DFT results

HSE gives stannite CuZn₂InS₄ (I-42m, no. 121) a computed least direct gap of 2.05 eV and a computed band gap with spin-orbit coupling of 2.04 eV.
As measured, Fe2TiO5 (alloy, Cmcm) has a smallest direct gap of 2.16 eV (diffuse reflectance). r2SCAN+U gives Fe₂TiO₅ (iron(III) titanate) (C2/c, no. 15) a computed least direct gap of 2.52 eV.
HSE predicts that AgCuAl2S4 (I-4) has a computed least direct gap of 3.04 eV, a computed band gap with spin-orbit coupling of 3.03 eV, a density of 3.67 g/cm³ and an energy above competing phases of 13 meV/atom.
HSE gives BaSiSe₃ (C2/m, no. 12) a computed least direct gap of 3.11 eV.
Experiment gives Na4MgSi2Se6 (C2) a band gap of 2.85 eV (UV-vis-NIR diffuse reflectance) and a density of 3.506 g/cm³ (monoclinic, from X-ray cell). r2SCANh predicts that Na₄MgSi₂Se₆ (C2, no. 5) has a computed least direct gap of 3.93 eV, a computed band gap with spin-orbit coupling of 3.83 eV, a density of 3.52 g/cm³ and an energy above competing phases of -15 meV/atom.
HSE predicts that Ba₃Bi₂O₈ (R-3m, no. 166) has a computed least direct gap of 3.06 eV, a computed band gap with spin-orbit coupling of 3.07 eV, a density of 6.56 g/cm³ and an energy above competing phases of 82 meV/atom.
HSE gives LaIn₃I₆ (P2₁/c, no. 14) a computed least direct gap of 2.87 eV and a computed band gap with spin-orbit coupling of 2.65 eV.
HSE predicts that Ba₃As₄ (Fdd2, no. 43) has a computed least direct gap of 1.02 eV and a computed band gap with spin-orbit coupling of 1.00 eV.
HSE gives Sn4(CO3)Br6·H2O (P21/m) a computed least direct gap of 3.47 eV.
HSE gives Gd4Si2O7Se3 (I41/amd) a computed least direct gap of 3.07 eV.
HSE gives BaSrGdBiO₆ (P2₁, no. 4) a computed least direct gap of 3.86 eV.
r2SCAN+U predicts that SrCa2V2O8 (R-3) has a computed least direct gap of 4.18 eV.